Computed values

Ga2AlPAs2 (space group P3m1) (uniaxial strain ∥ [0001]: -2.4%) was studied in MACE-MPA-0 (machine-learned potential), where its ΔE vs. the undeformed cell equals 5.136 meV/atom and its axial stress under uniaxial loading (tensile positive) equals -3.032 GPa. Zn2SSe (space group P3m1) was studied in GGA-PBE, where its lowest optical-branch frequency at the BZ center (negative for an imaginary mode) equals 60.79 cm⁻¹, its average ε∞ equals 6.506 and its zero-frequency electronic refractive index (directional average) equals 2.551. delta-NbN was studied in GGA-PBEsol, where its D_calc equals 8.464 g/cm^3, its mean nearest-neighbour distance equals 2.189 angstrom, its lattice parameter a equals 4.378 angstrom and its mean distance between the niobium site and the 6 closest atoms equals 2.189 angstrom. In experiments on it, the density is 8.4 g/cm³ (fcc, 298 K) and a = 4.388 Å (δ, NaCl type, N-deficient, NbN0.88-NbN0.98). A freestanding sheet of Hf3Zr2S10 (uniaxial strain εxx = +1%, x ∥ shortest lattice vector) was studied in GGA-PBEsol, where its E_vac − E_VBM equals 6.32 eV. Within PBE0, TlInClBr (space group P4mm) (uniaxial strain ∥ [001]: +2%) is found to have a theoretical direct gap Eg,dir of 3.164 eV. rutile-type FeF2 (-1% isotropic strain within the (001) plane) was studied in PBE+D2, where its theoretical Eg equals 0.51 eV. Sr2PtTeO6 (space group C2/m) was studied in SevenNet-l3i5 (machine-learned potential), where its E_f equals -1.65 eV atom⁻¹. Within LDA, Ni3Cd3AlAs (space group Pmm2) (at 7.5 GPa) is found to have a DOS within ~0.2 eV of EF of 0.348 states/eV per atom. Na2CoRuO4 (space group C2/m) (+2.4% isotropic strain within the (100) plane) was studied in GGA-PBE, where its DOS within ~0.2 eV of EF equals 0.656 states/eV per atom, its spin polarization around the Fermi energy equals -76.17 %, its largest local spin magnetic moment μ_spin equals 2.561 μB, its ΔE vs. the undeformed cell equals 8.473 meV/atom and its mean in-plane stress (negative in compression) equals 4.686 GPa. HfZrN2 (space group P-6m2) was studied in vdW-DF-C09 (remark: doubtful), where its Fermi velocity averaged over the Fermi surface equals 4.832 10⁵ m/s. Ba2BiNbO6 (space group Amm2) (at 7.5 GPa) was studied in r²SCAN, where its lattice parameter a equals 8.226 angstrom, its lattice parameter b equals 6.080 angstrom, its lattice parameter c equals 6.135 angstrom, its D_calc equals 7.279 g/cm^3 and its mean nearest-neighbour distance equals 2.135 angstrom. LiOsO3 (space group R-3c) was studied in GGA-PBE, where its DOS within ~0.2 eV of EF equals 0.532 states/eV per atom. clausthalite (PbSe) was studied in LDA, where its volume per atom equals 27.0 A^3/atom. Experimentally, it has a volume of 28.45 Å³/atom (120 K, diffraction). double perovskite Cs2AgInF6 was studied in GGA-PBEsol, where its volume per atom equals 18.3 A^3/atom. Within PET-OMat-S (machine-learned potential), AuCdSn2 (space group P-3m1) is found to have a bulk modulus K of 42 GPa. Au2Ni3In2 (space group Cm) was studied in MACE-MPA-0 (machine-learned potential) (remark: without LO-TO splitting), where its highest-frequency Γ mode without LO–TO splitting equals 200 cm⁻¹. Within PW91, HgCd3S3Se (space group P3m1) (remark: doubtful: the gap is so narrow that the bands may be crossed or inverted) is found to have a theoretical Eg of 0.10 eV. Within LDA, Ba2CuMoSe6 (space group I4/m) (remark: doubtful: it includes the strain energy of another functional's geometry) is found to have an E_f of -0.88 eV atom⁻¹. Pb2SnTiO6 (space group I4/m) was studied in GGA-PBE, where its lattice parameter a equals 5.691 angstrom, its lattice parameter c equals 8.164 angstrom, its D_calc equals 8.503 g/cm^3, its mean nearest-neighbour distance equals 2.131 angstrom, its shortest Sn–neighbor distance in the first coordination shell equals 2.086 angstrom and its d_max from Sn to its first coordination shell equals 2.092 angstrom. AgAl5S8 (space group F-43m) (external pressure of 12 GPa) was studied in optB88-vdW, where its hole effective mass (harmonic mean over directions) equals 0.923 m_e. BaAl2HfO6 (space group P21/m) was studied in GGA-PBEsol, where its volume per atom equals 13.7 A^3/atom. MnC2O6 (space group P21/c) (spins alternating (001) planes) was studied in PBE+D3(BJ), where its net spin moment equals 0.00 μ_B/atom. fluorite-type GeO2 (external pressure of 6 GPa) was studied in PW91, where its volume per atom equals 9.1 A^3/atom. When GeO2 (P42/mnm) at ambient pressure is measured, the volume is 9.26 Å³/atom (diffraction). Within GGA-PBEsol, Cd4Sb2Se (space group P-6m2) is found to have a volume per atom of 33.1 A^3/atom. WP (space group P-6m2) (+1.5% isotropic strain within the (0001) plane) was studied in GGA-PBEsol, where its volume per atom equals 14.6 A^3/atom. Measurements on unstrained WP (Pnma) find a volume of 14.39 Å³/atom (diffraction). chalcopyrite CuInSe2 (-1% isotropic strain within the (001) plane) was studied in PET-OMat-S+D3(BJ) (machine-learned potential), where its ΔE vs. the undeformed cell equals 0.785 meV/atom and its mean in-plane stress (negative in compression) equals -0.535 GPa. tetragonal BaTiO3 (space group P4mm) (-1% biaxial strain in the (110) plane) was studied in GGA-PBEsol, where its volume per atom equals 12.6 A^3/atom. As measured, unstrained BaTiO3 (P4mm) has a volume of 12.81 Å³/atom (298 K, diffraction). Within GGA-PBE, MgZn3Se4 (space group Pm-3m) is found to have an E_f of -0.65 eV atom⁻¹. CoFeNi2 (space group P4mm) was studied in GGA-PBE, where its lattice parameter a equals 2.488 angstrom, its lattice parameter c equals 7.169 angstrom, its D_calc equals 8.685 g/cm^3, its mean nearest-neighbour distance equals 2.476 angstrom, its shortest Ni–neighbor distance in the first coordination shell equals 2.464 angstrom and its d_max from Ni to its first coordination shell equals 2.516 angstrom. Within GGA-PBE, YSc2In2N5 (space group R3m) (+1.5% biaxial strain in the (0001) plane) is found to have a theoretical Eg of 1.31 eV. Within LDA, CoNi2Si6 (space group Cmmm) is found to have a total energy with respect to the I4/mmm-ordered phase of -2.443 meV/atom. FePt2Ni4 (space group R-3m) (-1.6% isotropic strain within the (0001) plane) was studied in EAM (force field), where its ΔE vs. the undeformed cell equals 6.921 meV/atom and its mean in-plane stress (negative in compression) equals -5.958 GPa.